Computed values

At the AM05 level, orthorhombic LaZrCoAu (Amm2) shows a density of states within about 0.2 eV of the Fermi level of 0.877 states/eV per atom and a mean Fermi velocity of 3.254 10⁵ m/s. At the DFT-PBE level, orthorhombic ZrV3N4 (Cmmm) (remark: not the ground state; doubtful) shows a density of states within about 0.2 eV of the Fermi level of 0.697 states/eV per atom, a spin polarisation near the Fermi level of 32.85 % and a largest spin moment on one atom of 0.924 μB. At the PBE+D3(BJ) level, trigonal NbPI (P3m1) shows a density of states within about 0.2 eV of the Fermi level of 0.988 states/eV per atom and a mean Fermi velocity of 3.015 10⁵ m/s. At the r2SCAN+rVV10 level, B2 RuAl ((001) in-plane biaxial strain of +1%) shows a density of states within about 0.2 eV of the Fermi level of 0.762 states/eV per atom and a mean Fermi velocity of 5.760 10⁵ m/s. At the DFT-PBE level, cubic Co3Fe (Pm-3m) shows a density of states within about 0.2 eV of the Fermi level of 1.037 states/eV per atom, a mean Fermi velocity of 3.348 10⁵ m/s, a spin polarisation near the Fermi level of -65.70 %, a shear modulus (Hill average) of 84.91 GPa, a Young's modulus (Hill average) of 223.3 GPa and an elastic constant C11 of 262.4 GPa. At the DFT (LDA) level, trigonal SnSi2 (P-3m1) (same cell size and shape as GeSi2) shows a density of states within about 0.2 eV of the Fermi level of 0.238 states/eV per atom. According to PBE+D3(BJ), monoclinic NbSnPtS6 (Cm) (biaxially strained by -2.4% in the (010) plane, cell otherwise fixed) has a density of states within about 0.2 eV of the Fermi level of 0.407 states/eV per atom, an energy relative to the unstrained cell of 7.910 meV/atom and a mean in-plane stress, positive in tension of -2.592 GPa. According to DFT-PBEsol, hexagonal ScAuGe (P6_3mc) (remark: doubtful) has a density of states within about 0.2 eV of the Fermi level of 0.187 states/eV per atom. According to DFT-PBE, rhombohedral BiFeO3 (R3c) (-4.5% biaxial strain in the (0001) plane) (remark: not the ground state) has a density of states within about 0.2 eV of the Fermi level of 0.573 states/eV per atom, a spin polarisation near the Fermi level of -62.57 %, a largest spin moment on one atom of 2.873 μB and a mean in-plane stress, positive in tension of -11.22 GPa. Experimentally, unstrained BiFeO3 (rhombohedrally distorted perovskite, R3c) has an ordered moment of 4.11 μB (single crystal, for Fe). According to DFT (LDA), hexagonal Ru9Rh (P-6m2) has a density of states within about 0.2 eV of the Fermi level of 0.853 states/eV per atom. At the DFT-PBE level, cubic PdAu (Pm-3m) shows a density of states within about 0.2 eV of the Fermi level of 0.637 states/eV per atom and a mean Fermi velocity of 4.744 10⁵ m/s. At the DFT-PBEsol level, rhombohedral CoV2RuO6 (R3) shows a density of states within about 0.2 eV of the Fermi level of 0.511 states/eV per atom, a spin polarisation near the Fermi level of 98.47 % and a largest spin moment on one atom of 0.999 μB. At the vdW-DF-C09 level, trigonal TaWS3Se (P3m1) shows a density of states within about 0.2 eV of the Fermi level of 0.405 states/eV per atom. At the rev-vdW-DF2 level, rhombohedral TaSi3C3Sn (R3m) shows a density of states within about 0.2 eV of the Fermi level of 0.422 states/eV per atom. According to DFT-PBEsol, InBi (F-43m) (remark: doubtful) has a density of states within about 0.2 eV of the Fermi level of 0.089 states/eV per atom. According to MS2, a two-dimensional (2D) nanosheet of HfVS4 has a density of states within about 0.2 eV of the Fermi level of 0.244 states/eV per atom, a spin polarisation near the Fermi level of 84.26 % and a largest spin moment on one atom of 1.122 μB. At the LAK level, orthorhombic PbGe9 (Imm2) (-4.5% uniaxial deformation along [100]) shows a density of states within about 0.2 eV of the Fermi level of 0.062 states/eV per atom. At the DFT-PBE level, hexagonal FeTe (P63/mmc) shows a density of states within about 0.2 eV of the Fermi level of 0.822 states/eV per atom, a mean Fermi velocity of 3.518 10⁵ m/s, a spin polarisation near the Fermi level of -8.60 % and a largest spin moment on one atom of 1.556 μB. Experimentally, FeTe (P4/nmm) has an ordered moment of 2.3 μB (for Fe, approximate). At the DFT-PBE level, orthorhombic Zr3Ag3Hg2 (Pmm2) shows a density of states within about 0.2 eV of the Fermi level of 0.617 states/eV per atom. According to revPBE, rhombohedral Mo3Zr2N5 (R-3m) has a density of states within about 0.2 eV of the Fermi level of 0.488 states/eV per atom. At the r2SCAN+rVV10 level, monoclinic ZrNiGe2Si2 (C2) shows a density of states within about 0.2 eV of the Fermi level of 0.474 states/eV per atom. According to rev-vdW-DF2, Sn4C3Ge (P3m1) (-3.6% biaxial strain in the (11-20) plane, other dimensions held) has a density of states within about 0.2 eV of the Fermi level of 0.175 states/eV per atom, an energy relative to the unstrained cell of 36.37 meV/atom and a mean in-plane stress, positive in tension of -8.662 GPa. According to DFT-r2SCAN, rhombohedral InFeO3 (R3c) (spin-restricted) has a density of states within about 0.2 eV of the Fermi level of 1.239 states/eV per atom. According to DFT-PBEsol, monoclinic ordered W0.6Mo0.4N (Cm) ((100) in-plane biaxial strain of +0.5%) has a density of states within about 0.2 eV of the Fermi level of 0.506 states/eV per atom, an energy relative to the unstrained cell of 0.942 meV/atom and a mean in-plane stress, positive in tension of 2.964 GPa. At the vdW-DF-C09 level, orthorhombic TiWO5 (Amm2) ((001) in-plane biaxial strain of -1.2%) (remark: doubtful) shows a density of states within about 0.2 eV of the Fermi level of 0.095 states/eV per atom. At the DFT-PBE level, tetragonal Cu2MnSnTe4 (I-42m) (under 4 GPa) shows a density of states within about 0.2 eV of the Fermi level of 0.293 states/eV per atom, a spin polarisation near the Fermi level of 2.53 % and a largest spin moment on one atom of 3.742 μB. According to DFT-PBEsol, orthorhombic In2GaTe2Se (Immm) (under 1 GPa) has a density of states within about 0.2 eV of the Fermi level of 0.349 states/eV per atom. At the revTPSS level, orthorhombic In2PbP2 (Cmcm) (remark: doubtful: the k-mesh, or the interpolation on it, may be too coarse) shows a density of states within about 0.2 eV of the Fermi level of 0.289 states/eV per atom. At the DFT-PBE level, tetragonal Mn2ReCSn (P4/mmm) shows a density of states within about 0.2 eV of the Fermi level of 0.568 states/eV per atom, a spin polarisation near the Fermi level of -24.12 % and a largest spin moment on one atom of 1.374 μB. According to DFT (LDA), Zr2TiC3 (P-3m1) has a density of states within about 0.2 eV of the Fermi level of 0.151 states/eV per atom. According to DFT-PBEsol, trigonal ordered Si0.5Ge0.25Sn0.25 (P3m1) (-2.25% uniaxial deformation along [1-100]) has a density of states within about 0.2 eV of the Fermi level of 0.134 states/eV per atom, an energy relative to the unstrained cell of 2.877 meV/atom and a uniaxial stress, positive in tension of -1.762 GPa. According to SCAN, LaFeO3 (R-3c) has a density of states within about 0.2 eV of the Fermi level of 0.309 states/eV per atom, a spin polarisation near the Fermi level of -33.97 % and a largest spin moment on one atom of 3.642 μB. In experiments on LaFeO3 (orthorhombic perovskite, Pnma), the ordered moment is 4.6 μB (for Fe).